Calculated properties

chalcopyrite zinc germanium diarsenide (I-42d)
functional: PBE+D3(BJ)
computed bandgap energy: 0.18 eV
experimental value: band gap = 1.15 eV

Ba4BiSb (Cmcm)
functional: MACE-MPA-0 (machine-learned potential)
bulk modulus K: 22 GPa

GaN (gallium mononitride) (P-6m2)
functional: rev-vdW-DF2
remark: without LO-TO splitting
maximum zone-center phonon frequency (no LO-TO splitting): 710 cm⁻¹
experimental value: GaN (F-43m): highest zone-centre phonon = 552 cm⁻¹

RbPb2I5 (I4/mcm), pressurized to 4 GPa
functional: PBEsol
remark: doubtful
harmonic mean of the directional hole effective masses: 0.814 m_0